Formula, Symmetry, Functional, Remark, Result, experiment
V4CrFe, "P4/mmm, #123", PET-OMat-S (machine-learned potential), -, C44 50.47 GPa; isotropic Poisson ratio (VRH) 0.356; polycrystalline longitudinal elastic wave velocity vl 6.419 km/s; polycrystalline shear wave velocity 3.034 km/s; θD^el 438.1 K, -
La2EuCaMg2, "I4/mmm, #139", MACE-MPA-0 (machine-learned potential), -, C44 25.97 GPa; isotropic Poisson ratio (VRH) 0.237; polycrystalline longitudinal elastic wave velocity vl 3.329 km/s; polycrystalline shear wave velocity 1.953 km/s; θD^el 197.6 K, -
NbPd, "P4/nmm, #129", LDA, -, C44 95.94 GPa, -
HgZn2S2Te, "P3m1, #156", PET-OMat-S (machine-learned potential), -, C44 18.80 GPa; isotropic Poisson ratio (VRH) 0.316; polycrystalline longitudinal elastic wave velocity vl 3.727 km/s; polycrystalline shear wave velocity 1.935 km/s; θD^el 219.0 K, -
LiNbO3-type magnesium metatitanate, "R3c, #161", PET-OMAD-S (machine-learned potential), -, C44 69.34 GPa; isotropic Poisson ratio (VRH) 0.299; polycrystalline longitudinal elastic wave velocity vl 8.288 km/s; polycrystalline shear wave velocity 4.440 km/s; θD^el 682.0 K, "MgTiO3 (R-3): Debye temperature = 687 K (from elastic constants, from the density and sound velocities measured by Liebermann); MgTiO3 (ilmenite structure, R-3): longitudinal speed of sound = 8.38 km/s (polycrystal), transverse speed of sound = 4.49 km/s (polycrystal)"
ordered CsAgSe0.5Te0.5, "P4mm, #99", SevenNet-0 (machine-learned potential), -, C44 9.62 GPa; isotropic Poisson ratio (VRH) 0.308; polycrystalline longitudinal elastic wave velocity vl 2.500 km/s; polycrystalline shear wave velocity 1.317 km/s; θD^el 134.4 K, -
Zr3V3N4, "R32, #155", PET-OMAD-S (machine-learned potential), -, C44 125.0 GPa; isotropic Poisson ratio (VRH) 0.279; polycrystalline longitudinal elastic wave velocity vl 7.486 km/s; polycrystalline shear wave velocity 4.144 km/s; θD^el 604.9 K, -
CdHg4Se4Te, I-4m2, MACE-MPA-0 (machine-learned potential), -, C44 20.58 GPa; isotropic Poisson ratio (VRH) 0.342; polycrystalline longitudinal elastic wave velocity vl 2.831 km/s; polycrystalline shear wave velocity 1.389 km/s; θD^el 146.1 K, -
La3MgN, "P4/mmm, #123", PET-OMat-S (machine-learned potential), -, C44 30.63 GPa; isotropic Poisson ratio (VRH) 0.224; polycrystalline longitudinal elastic wave velocity vl 3.286 km/s; polycrystalline shear wave velocity 1.959 km/s; θD^el 215.2 K, -
Na3ReO4, "I-42m, #121", MACE-MPA-0 (machine-learned potential), -, C44 11.67 GPa; isotropic Poisson ratio (VRH) 0.318; polycrystalline longitudinal elastic wave velocity vl 3.782 km/s; polycrystalline shear wave velocity 1.955 km/s; θD^el 266.1 K, -
Ta4W5, "P-3m1, #164", MACE-MPA-0 (machine-learned potential), -, C44 126.4 GPa; isotropic Poisson ratio (VRH) 0.341; polycrystalline longitudinal elastic wave velocity vl 5.068 km/s; polycrystalline shear wave velocity 2.489 km/s; θD^el 324.1 K, -
LuAuSi, "P63mc, #186", MACE-MPA-0 (machine-learned potential), -, C44 70.94 GPa; isotropic Poisson ratio (VRH) 0.278; polycrystalline longitudinal elastic wave velocity vl 3.751 km/s; polycrystalline shear wave velocity 2.079 km/s; θD^el 258.3 K, -
YAgF4, "P4/mmm, #123", PET-MAD-S 1.6 (machine-learned potential), -, C44 25.68 GPa; isotropic Poisson ratio (VRH) 0.315; polycrystalline longitudinal elastic wave velocity vl 5.061 km/s; polycrystalline shear wave velocity 2.632 km/s; θD^el 362.8 K, -
Ru4S3OCl4, "P3m1, #156", r2SCAN+rVV10, doubtful, C44 9.42 GPa; isotropic Poisson ratio (VRH) 0.302, -
Cr3SnGe2, "P6/mmm, #191", SevenNet-l3i5 (machine-learned potential), -, C44 45.86 GPa; isotropic Poisson ratio (VRH) 0.322; polycrystalline longitudinal elastic wave velocity vl 5.541 km/s; polycrystalline shear wave velocity 2.837 km/s; θD^el 373.7 K, -
Sc3HfSn2C2, "P3m1, #156", SevenNet-l3i5 (machine-learned potential), -, C44 54.11 GPa; isotropic Poisson ratio (VRH) 0.275; polycrystalline longitudinal elastic wave velocity vl 5.010 km/s; polycrystalline shear wave velocity 2.792 km/s; θD^el 351.2 K, -